Calculated properties

Within PET-OMAD-S (machine-learned potential), quartz (SiO2) (P3_221) is found to have a G_Hill of 40.75 GPa, an E_VRH of 87.52 GPa, an elastic stiffness coefficient c11 of 79.84 GPa, an elastic stiffness coefficient c12 of 6.89 GPa, an elastic stiffness coefficient c13 of 10.95 GPa and an elastic stiffness coefficient c33 of 92.08 GPa. In the lab, SiO2 (P3221) shows a shear modulus of 45.6 GPa (quartz), a Young's modulus of 76 GPa (quartz, single crystal, whisker, tensile along whisker axis), a C11 of 86.8 GPa (quartz, trigonal, single crystal, 298 K), a C12 of 7 GPa (experiment quoted from Kushibiki et al.), a C13 of 11.91 GPa (alpha quartz, single crystal) and a C33 of 107 GPa (quartz, single crystal).
B2 ScAg (Pm-3m) was studied in PET-OMAD-S (machine-learned potential), where its G_Hill equals 32.17 GPa, its E_VRH equals 85.75 GPa, its elastic stiffness coefficient c11 equals 107.4 GPa, its elastic stiffness coefficient c12 equals 74.56 GPa, its elastic stiffness coefficient c44 equals 50.31 GPa and its ν_VRH equals 0.333.
Ta3V (Fm-3m) was studied in PET-OMAD-S (machine-learned potential), where its G_Hill equals 23.07 GPa, its E_VRH equals 66.25 GPa, its highest zone-center phonon frequency of the computed cell equals 200.8 cm⁻¹, its enthalpy of mixing ΔH_mix with respect to pure Im-3m vanadium and Im-3m tantalum equals 44.07 meV per atom, its ν_VRH equals 0.436 and its longitudinal sound velocity vl (polycrystalline) equals 3.686 km/s.
Within DFT-PBEsol, antifluorite Rb2S (Fm-3m) is found to have a G_Hill of 8.04 GPa, an E_VRH of 20.95 GPa, an elastic stiffness coefficient c11 of 31.33 GPa, an elastic stiffness coefficient c12 of 10.80 GPa and an elastic stiffness coefficient c44 of 6.83 GPa.